When Ti5Ta3N8 (space group Im-3m) (compare: mixture) is calculated with DFT-PBEsol, the PBEsol equilibrium volume is 9.77 Å³ per atom and the PBEsol formation energy is -1.626 eV atom⁻¹.
When Ba2La2Cu5Au (space group P-3m1) (compare: mixture) is calculated with DFT-PBEsol, the PBEsol equilibrium volume is 25.87 Å³ per atom and the PBEsol formation energy is -0.222 eV atom⁻¹.
When CaSb2Zr (space group R-3m) (compare: mixture) is calculated with DFT-PBEsol, the PBEsol equilibrium volume is 27.07 Å³ per atom and the PBEsol formation energy is -0.836 eV atom⁻¹.
When Hf8N16NdSc7 (space group R-3m) (compare: mixture) is calculated with DFT-PBEsol (remark: 4f levels left out), the PBEsol equilibrium volume is 11.59 Å³ per atom and the PBEsol formation energy is -1.983 eV atom⁻¹.
As measured, TiRhAs (Pnma) has a volume of 14.88 Å³/atom (diffraction). We ran DFT-PBEsol on TiRhAs (space group Pnma) (compare: structure) and found that its PBEsol equilibrium volume is 14.66 Å³ per atom and its PBEsol formation energy is -0.942 eV atom⁻¹.
When Be3N3Sc (space group P63/mmc) (compare: mixture) is calculated with DFT-PBEsol, the PBEsol equilibrium volume is 8.04 Å³ per atom and the PBEsol formation energy is -1.345 eV atom⁻¹.
As measured, MgO6Ta2 (P42/mnm) has a volume of 11.38 Å³/atom (diffraction). We ran DFT-PBEsol on MgO6Ta2 (space group P321) (compare: structure) and found that its PBEsol equilibrium volume is 11.47 Å³ per atom and its PBEsol formation energy is -2.899 eV atom⁻¹.
When Be2Co (space group Cmmm) (compare: elements) is calculated with DFT-PBEsol, the PBEsol equilibrium volume is 8.25 Å³ per atom, the PBEsol formation energy is -0.281 eV atom⁻¹ and the largest atomic magnetic moment calculated with the PBEsol functional is 0.00 μ_B.
When Ti2BO (space group Cmcm) (compare: mixture) is calculated with DFT-PBEsol, the PBEsol equilibrium volume is 9.80 Å³ per atom, the PBEsol formation energy is -1.782 eV atom⁻¹ and the largest atomic magnetic moment calculated with the PBEsol functional is 0.00 μ_B.
We ran DFT-PBEsol on KCrP (space group P4/nmm) (compare: mixture) and found that its PBEsol equilibrium volume is 26.92 Å³ per atom, its PBEsol formation energy is -0.338 eV atom⁻¹ and its largest atomic magnetic moment calculated with the PBEsol functional is 1.79 μ_B.
We ran DFT-PBEsol on Pd3CuAs8 (space group R-3) (compare: mixture) and found that its PBEsol equilibrium volume is 17.67 Å³ per atom and its PBEsol formation energy is -0.246 eV atom⁻¹.
We ran DFT-PBEsol on Zr24Au10C12PS (space group P21/m) (compare: elements) and found that its PBEsol equilibrium volume is 16.31 Å³ per atom, its PBEsol formation energy is -0.805 eV atom⁻¹ and its largest atomic magnetic moment calculated with the PBEsol functional is 0.00 μ_B.